Computed values

Hf2Se3S [P-3m1] / r2SCAN+D3(BJ) / electron band mass 0.48 m0
orthorhombic MgCd₂Zn₂S₅ [Imm2, No. 44], ε_biax = -1% in the (001) plane / DFT-HSE06 / calculated direct gap Eg,dir 2.747 eV / energy relative to the unstrained structure 0.953 meV per atom / average of the two in-plane principal stresses (tension taken as positive) -0.683 GPa
monoclinic Ti₂Pd₃ [C2/m, No. 12] / DFT-r2SCAN / atomic volume 15.2 Å³/atom; vs experiment: Ti2Pd3 (Cmcm): volume = 15.33 Å³/atom (diffraction)
monoclinic GeCu₂O₄ [C2/c, No. 15] / DFT-HSE06 / net magnetization 0.00 μB per atom
orthorhombic CaBiN [Pmmn, No. 59] / PET-OMAD-S (machine-learned potential) / enthalpy of formation -0.56 eV per atom
tetragonal Lu₂ZrRh [P4/mmm, No. 123], cell parameters taken from Hf₂ZrRh / DFT-r2SCAN / DOS within ~0.2 eV of EF 0.907 states/eV per atom / average electron speed at the Fermi level 3.433 10⁵ m/s
Mg2NbPd3 [P4/mmm], -1% biaxial strain in the (100) plane / DFT-r2SCAN (remark: without LO-TO splitting) / highest phonon wavenumber at q = 0 (without LO–TO splitting) 301 cm-1
orthorhombic Ti₃Ga [Pmmn, No. 59] / LDA (VWN) / DOS within ~0.2 eV of EF 0.963 states/eV per atom